Calculated properties

Q: What does PBE+D3 give for YNi2B2C (yttrium nickel borocarbide) (#139)?
A: The a-axis length is 3.511 Å and the lattice constant c is 10.328 Å.
Experiment gives it a = 3.528, c = 10.546 Å (polycrystal, X-ray diffraction).

Q: What does rev-vdW-DF2 give for geikielite (magnesium titanate) (#148)?
A: The a-axis length is 5.072 Å and the lattice constant c is 13.929 Å.
When it is measured, a = 5.054, c = 13.898 Å (geikielite, ilmenite type, 299 K, X-ray diffraction).

Task: estimate the revPBE result for enargite-type copper thiophosphate.
Answer: a-axis length 7.360 Å, length of lattice vector b 6.409 Å and lattice constant c 6.135 Å
When it is measured, a = 7.282, b = 6.339, c = 6.075 Å (diffraction, on the paper's own axes).

Task: estimate the HSE result for Cu2MnIn (Fm-3m).
Answer: a-axis length 6.277 Å
Experiment gives it a = 6.186 Å (L2_1 (Heusler)).

Task: estimate the AM05 result for B2 HoRh.
Answer: a-axis length 3.355 Å
Experiment gives it a = 3.377 Å (diffraction).

Task: estimate the MS2 result for CsSc(SeO3)2 (#62).
Answer: a-axis length 17.733 Å, length of lattice vector b 5.626 Å and lattice constant c 7.072 Å
Experimentally, it has a = 17.48, b = 5.604, c = 6.992 Å (298 K, diffraction, on the paper's own axes).

Q: What does AM05 give for layered perovskite distrontium ruthenate (#139)?
A: The a-axis length is 3.835 Å and the lattice constant c is 12.713 Å.
As measured, Sr2RuO4 (I4/mmm) has a = 3.87, c = 12.74 Å (K2NiF4 type).

Q: What does HSEsol give for GdAg2 (#139)?
A: The a-axis length is 3.727 Å and the lattice constant c is 9.210 Å.
In experiments on GdAg2 (I4/mmm), a = 3.728, c = 9.296 Å (MoSi2 type, X-ray diffraction).

Q: What does r²SCAN+rVV10 give for β-Ti3Au (#223)?
A: The a-axis length is 5.071 Å.
When it is measured, a = 5.096 Å (A15, X-ray diffraction).

Q: What does r²SCAN give for hexagonal yttrium manganite (#185)?
A: The a-axis length is 6.117 Å and the lattice constant c is 11.453 Å.
Experiment gives it a = 6.121, c = 11.4 Å (hexagonal, 6 K, neutron powder diffraction).

Q: What does SCAN give for HoIr (#221)?
A: The a-axis length is 3.363 Å.
Experiment gives it a = 3.383 Å (CsCl type).

Task: estimate the r²SCAN result for hcp cobalt (#194).
Answer: a-axis length 2.471 Å and lattice constant c 4.018 Å
Measurements on it find a = 2.507, c = 4.069 Å (hexagonal).

Q: What does B3LYP give for HgCdSBr (#65)?
A: The a-axis length is 9.988 Å, the length of lattice vector b is 18.195 Å and the lattice constant c is 5.493 Å.

Task: estimate the rVV10 result for ZrB12 (zirconium dodecaboride) (#225).
Answer: a-axis length 7.412 Å
In the lab, ZrB12 (Fm-3m) shows a = 7.408 Å (cubic).

Task: estimate the GGA-PBEsol result for calcite-type VBO3 (R-3c).
Answer: a-axis length 4.596 Å and lattice constant c 14.384 Å
As measured, it has a = 4.573, c = 14.32 Å (diffraction).

Q: What does LAK give for MgB4 (magnesium tetraboride) (#62)?
A: The a-axis length is 5.558 Å, the length of lattice vector b is 4.387 Å and the lattice constant c is 7.308 Å.
In the lab, it shows a = 5.464, b = 4.428, c = 7.472 Å (diffraction, on the paper's own axes).

Task: estimate the rev-vdW-DF2 result for calcite-type manganese carbonate.
Answer: a-axis length 4.778 Å and lattice constant c 15.475 Å
In the lab, it shows a = 4.772, c = 15.637 Å (diffraction).

Task: estimate the rev-vdW-DF2 result for NaAlGe (#129).
Answer: a-axis length 4.166 Å and lattice constant c 7.364 Å
In experiments on it, a = 4.163, c = 7.415 Å (anti-PbFCl type, single crystal, single-crystal XRD).

Q: What does r²SCAN give for EuGe2-type strontium digermanide?
A: The a-axis length is 4.127 Å and the lattice constant c is 5.167 Å.
Measurements on SrGe2 (P-3m1) find a = 4.104, c = 5.165 Å (experimental value quoted from Evers et al.).

Task: estimate the AM05 result for Zr2Ag (I4/mmm).
Answer: a-axis length 3.212 Å and lattice constant c 11.980 Å
Experimentally, it has a = 3.253 Å (C11b).

Task: estimate the GGA-PBEsol result for fluorite-type praseodymium dihydride.
Answer: a-axis length 5.495 Å
Experimentally, it has a = 5.517 Å (fcc).

Q: What does PBE+D3 give for KBO2 (potassium metaborate) (#167)?
A: The a-axis length is 12.808 Å and the lattice constant c is 7.239 Å.
Experimentally, KBO2 (R-3c) has a = 12.79, c = 7.33 Å.

Task: estimate the SCAN result for Na3VB6O13 (#19).
Answer: a-axis length 7.625 Å, length of lattice vector b 10.144 Å and lattice constant c 12.375 Å
In the lab, it shows a = 7.736, b = 10.188, c = 12.57 Å (273 K, diffraction, on the paper's own axes).

Q: What does B3LYP give for LaRh (#63)?
A: The a-axis length is 4.034 Å, the length of lattice vector b is 11.504 Å and the lattice constant c is 4.295 Å.